ScAsS in P3m1; r²SCAN; shear modulus: 21 GPa; elastic modulus: 51 GPa
LiWN2 in P63/mmc, (10-12) surface; r²SCAN; surface energy γ: 1.1 J/m^2
Ac₂HPO₂ in Imm2; r2SCAN+D4; volume: 19 Å³ per atom
YMn₂H in C2/m; GGA-PBEsol; volume: 13 Å³ per atom
Ir₃ZnGa₄ in P4̄n2; r2SCAN, with independent particles; k_film(365 nm): 2.63; Re(ñ) of the film at 365 nm: 3.08
Mn₂TiO₆ in P4₂/mnm; r2SCAN+U; ρ: 4.85 g/cm3; E_compound − E_competing phases: 15 meV atom⁻¹
ReRh₃Be₁₆Al₄ in P4̄3m; r²SCAN; E_f: -0.5 eV/atom
SrThV₂O₈ in I4̄, temperature: 300; Boltzmann equation in the hybrid HSE06; average lattice thermal conductivity at 300 K (HSE06): 3.22 W/(m K); smallest eigenvalue of κ_lat (HSE06, phonon BTE, T = 300 K): 2.60 W/(m K); ratio of maximum to minimum directional lattice thermal conductivity at 300 K from the Boltzmann transport equation with HSE06: 1.36; mean relative phonon linewidth at 300 K (HSE06): 2.2 %; off-diagonal fraction κOD/κL at 300 K from phonon Boltzmann transport at the HSE06 level: 10.67 %
PtIn₂ in Fm3̄m; r²SCAN; volume: 22 Å³ per atom [measured: volume = 21.48 Å³/atom (diffraction)]
Nb3Re2N4 in P63/mmc; r²SCAN; E_f: -0.9 eV/atom
Na₇Ca₂Pd(1 1 0) surface in P4/nmm; r²SCAN; work function Φ: 2.7 eV
BaSbO3 in R-3; r²SCAN; ρ: 6.68 g/cm3; cohesive energy: 4.82 eV/atom